DFT results

| compound | symmetry | case | measured | method | remark | volume [Å³ per atom] |
|---|---|---|---|---|---|---|
| MnCo | P-6m2, No. 187 | ε_[0001] = +1.5%, uniaxial | - | MEAM (force field) | - | 11.6 |
| orthorhombic SiSe2 | Ibam, No. 72 | biaxial ε_∥ = +0.75%, (001) plane | unstrained SiSe2 (Ibam): volume = 28.28 Å³/atom (diffraction) | PBEsol+D3 | doubtful: it relaxed to a cell whose proportions differ from the given one's by over 8% | 25.9 |
| pyrargyrite (Ag3SbS3) | - | - | volume = 21.94 Å³/atom (diffraction) | PET-OMat-S+D3(BJ) (machine-learned potential) | - | 21.3 |
| PdSn | Pnma, No. 62 | - | volume = 18.74 Å³/atom (diffraction) | SevenNet-l3i5 (machine-learned potential) | - | 20.0 |
| PbHgTe2 | R3m, No. 160 | biaxial ε_∥ = +2.4%, (0001) plane | - | MACE-MPA-0+D3(BJ) (machine-learned potential) | - | 37.3 |
| rhombohedral Sb | - | - | volume = 29.96 Å³/atom (4 K, diffraction) | PBE+D3 | - | 31.4 |
| PtCu2Al3 | Fmm2, No. 42 | at 3 GPa | - | EAM (force field) | - | 14.2 |
| InGa5AlSb7 | R3m | +1.6% biaxial strain in the (10-10) plane | - | GGA-PBE | - | 31.6 |
| 2H-Si0.5Ge0.5 | - | - | - | MACE-MPA-0 (machine-learned potential) | - | 21.9 |
| ScPb2NbO6 | Amm2 | -4.5% biaxial strain in the (100) plane | - | GGA-PBE | - | 13.6 |
| GeSSe | Cc, No. 9 | ε_[001] = -1%, uniaxial | - | GGA-PBE | - | 27.3 |
| Ti8C5 | R-3m | -1.5% biaxial strain in the (0001) plane | - | GFN1-xTB (tight binding) | - | 11.7 |